Computed values

* SrBaMg4Sb4 [P2/m]: PET-OMat-S (machine-learned potential) (remark: without LO-TO splitting) maximum zone-center phonon frequency (no LO-TO splitting) 253 cm⁻¹
* rutile HfO2 [P42/mnm]: r2SCAN meta-GGA (remark: doubtful; without LO-TO splitting) maximum zone-center phonon frequency (no LO-TO splitting) 801 cm⁻¹ [experiment: HfO2 (monoclinic, P21/c): highest zone-centre phonon 774 cm⁻¹ (highest Raman-active mode, Raman spectroscopy)]
* HfSi4C5 [Cm]: GFN1-xTB (tight binding) (remark: without LO-TO splitting) maximum zone-center phonon frequency (no LO-TO splitting) 818 cm⁻¹
* ZrOS [I-4m2]: SevenNet-0 (machine-learned potential) (remark: without LO-TO splitting) maximum zone-center phonon frequency (no LO-TO splitting) 505 cm⁻¹
* HfPtS4 [C2/m]: PET-MAD-S 1.6+D3(BJ) (machine-learned potential) (remark: without LO-TO splitting) maximum zone-center phonon frequency (no LO-TO splitting) 344 cm⁻¹
* ordered InCl0.25I0.75 [P3m1]: MACE-MPA-0+D3(BJ) (machine-learned potential) (remark: without LO-TO splitting) maximum zone-center phonon frequency (no LO-TO splitting) 155 cm⁻¹
* AuBSi [P6_3/mmc]: DFT (PBEsol) (remark: without LO-TO splitting) maximum zone-center phonon frequency (no LO-TO splitting) 754 cm⁻¹
* In3GaH12 [R-3m]: DFT (PBEsol) (remark: without LO-TO splitting) maximum zone-center phonon frequency (no LO-TO splitting) 1633 cm⁻¹
* IrCoNiSi6 [I4mm]: MACE-MPA-0 (machine-learned potential) (remark: without LO-TO splitting) maximum zone-center phonon frequency (no LO-TO splitting) 359 cm⁻¹
* InGa3Se4 [P3m1]: PET-OMAD-S+D3(BJ) (machine-learned potential) (remark: without LO-TO splitting) maximum zone-center phonon frequency (no LO-TO splitting) 300 cm⁻¹
* ordered Hf0.5Ti0.5O2 [I-4m2], at 15 GPa: DFT (PBE) (remark: without LO-TO splitting) maximum zone-center phonon frequency (no LO-TO splitting) 733 cm⁻¹
* PbZnSSe [R3m]: DFT (PBEsol) (remark: without LO-TO splitting) maximum zone-center phonon frequency (no LO-TO splitting) 213 cm⁻¹
* WTeSe, 2D sheet: MACE-MPA-0 (machine-learned potential) (remark: without LO-TO splitting) maximum zone-center phonon frequency (no LO-TO splitting) 260 cm⁻¹
* Lu2InGaSe6 [P-3m1]: PET-MAD-S 1.6 (machine-learned potential) (remark: without LO-TO splitting) maximum zone-center phonon frequency (no LO-TO splitting) 258 cm⁻¹
* HfNb2C3 [C2/m]: SevenNet-l3i5 (machine-learned potential) (remark: without LO-TO splitting) maximum zone-center phonon frequency (no LO-TO splitting) 678 cm⁻¹
* SnSi2Ge3 [C222]: GFN1-xTB (tight binding) (remark: without LO-TO splitting) maximum zone-center phonon frequency (no LO-TO splitting) 344 cm⁻¹
* C, 2D sheet, in-plane uniaxial ε = -2%, ⊥ shortest lattice translation: PET-OMAD-S (machine-learned potential) (remark: without LO-TO splitting) maximum zone-center phonon frequency (no LO-TO splitting) 1638 cm⁻¹
* Ca2HfZrO6 [I4/m]: SevenNet-0 (machine-learned potential) (remark: without LO-TO splitting) maximum zone-center phonon frequency (no LO-TO splitting) 807 cm⁻¹
* LaZnPO [P4/nmm], (100) in-plane biaxial strain of +0.5%: DFT (PBE) (remark: without LO-TO splitting) maximum zone-center phonon frequency (no LO-TO splitting) 434 cm⁻¹
* Al2PAs [R3m]: r2SCAN+D3(BJ) (remark: without LO-TO splitting) maximum zone-center phonon frequency (no LO-TO splitting) 428 cm⁻¹
* Ag2VNbO6 [Fm-3m]: SevenNet-0 (machine-learned potential) (remark: without LO-TO splitting) maximum zone-center phonon frequency (no LO-TO splitting) 797 cm⁻¹
* PbFeO2 [P4/mmm]: DFT (PBEsol) (remark: without LO-TO splitting) maximum zone-center phonon frequency (no LO-TO splitting) 286 cm⁻¹
* zinc-blende BeSe: GFN1-xTB (tight binding) (remark: without LO-TO splitting) maximum zone-center phonon frequency (no LO-TO splitting) 553 cm⁻¹ [experiment: BeSe (F-43m): highest zone-centre phonon 501 cm⁻¹ (film, Raman scattering)]
* NiFe2 [Fm-3m]: SevenNet-0 (machine-learned potential) (remark: without LO-TO splitting) maximum zone-center phonon frequency (no LO-TO splitting) 242 cm⁻¹